When CuMn(HF2)2F2 (P21/c) is calculated with r2SCAN+U, the volume is 12 Å3/atom.
When LiInS2 (Pna21) is calculated with DFT-PBE, the volume is 23 Å3/atom. Experimentally, it has a volume of 22.43 Å³/atom (diffraction).
When CrTi3O8 (P-4m2) is calculated with r2SCAN+U, the volume is 11 Å3/atom.
When Al1 Sn1 Th2 (Fm-3m, No. 225) is calculated with DFT (r2SCAN), the volume is 28 Å3/atom.
We ran r2SCAN+rVV10 on Bi1 In1 Te3 (R3m, No. 160) and found that its volume is 33 Å3/atom.
We ran DFT (r2SCAN) on Tc4Al11 (P-1) and found that its volume is 15 Å3/atom.
We ran DFT-PBE on Ga1 La1 Zn1 (P6<sub>3</sub>mc, No. 186) and found that its volume is 23 Å3/atom.
We ran DFT (r2SCAN) on Co1 P1 Ru1 (P4/nmm, No. 129) and found that its volume is 12 Å3/atom.
We ran r2SCAN+rVV10 on Pt1 S2 Tl2 (Cmc2<sub>1</sub>, No. 36) and found that its volume is 24 Å3/atom.
We ran hybrid DFT (HSE06) on Ba3 O6 Tm2 (R-3c, No. 167) and found that its volume is 17 Å3/atom.
When double perovskite Ca<sub>2</sub>InTaO<sub>6</sub> is calculated with DFT-PBE, the volume is 13 Å3/atom.
We ran r2SCAN+rVV10 on Ag1 Au1 Br4 (C2/c, No. 15) and found that its volume is 27 Å3/atom.
When ThCr2Si2-type BaPd<sub>2</sub>As<sub>2</sub> is calculated with r2SCAN+rVV10, the volume is 21 Å3/atom.
We ran r2SCAN+rVV10 on Al1 Co1 H2 O4 (P2<sub>1</sub>/m, No. 11) and found that its volume is 7 Å3/atom.
We ran DFT (r2SCAN) on F1 La1 Te1 (Pnma, No. 62) and found that its volume is 26 Å3/atom.
When Bi1 Br1 O2 Sr1 (I4mm, No. 107) is calculated with r2SCAN+rVV10, the volume is 21 Å3/atom. In experiments on Bi1 Br1 O2 Sr1 (Cmcm), the volume is 20.88 Å³/atom (diffraction).
When B4 Os2 Rh3 Y2 (Fmmm, No. 69) is calculated with DFT (r2SCAN), the volume is 14 Å3/atom.
When Cs4IrO4 (C2/m) is calculated with DFT (r2SCAN), the volume is 25 Å3/atom.
When Ba1 S1 Se2 Sn1 (Pnma, No. 62) is calculated with r2SCAN+rVV10, the volume is 27 Å3/atom.
When NaGaTeSe (I212121) is calculated with HSEsol, the volume is 29 Å3/atom.
We ran DFT (r2SCAN) on LaAgZn3 (I4mm) and found that its volume is 20 Å3/atom.
We ran DFT-PBE on Pb2 Pt1 (I4/mmm, No. 139) and found that its volume is 26 Å3/atom.
When Cr1 Mn1 S2 (R3m, No. 160) is calculated with DFT (r2SCAN), the volume is 21 Å3/atom.
When Hf1 Mo1 N1 Ti1 (P4/nmm, No. 129) is calculated with DFT (r2SCAN), the volume is 14 Å3/atom.
We ran r2SCAN+U on Fe5 Li4 O24 P6 (Pc, No. 7) and found that its volume is 12 Å3/atom.
We ran r2SCAN+U on SrNiO2 (Fd-3m) and found that its volume is 13 Å3/atom. Measurements on SrNiO2 (Cmcm) find a volume of 14.34 Å³/atom (diffraction).
We ran r2SCAN+U+rVV10 on CoI6 (I41/a) and found that its volume is 45 Å3/atom.
We ran DFT (r2SCAN) on Br1 O1 Tm1 (P4/nmm, No. 129) and found that its volume is 20 Å3/atom.
When Hg1 Na2 O2 (I4/mmm, No. 139) is calculated with DFT-PBE, the volume is 16 Å3/atom. As measured, Hg1 Na2 O2 (I4/mmm) has a volume of 15.58 Å³/atom (diffraction).
We ran r2SCAN+U on NiRhF7 (P-1) and found that its volume is 15 Å3/atom.
When Al3 C5 Zr3 (P-6m2, No. 187) is calculated with DFT-PBEsol, the volume is 12 Å3/atom.
We ran r2SCAN+rVV10 on TlAlCrF7 (Cmcm) and found that its volume is 14 Å3/atom.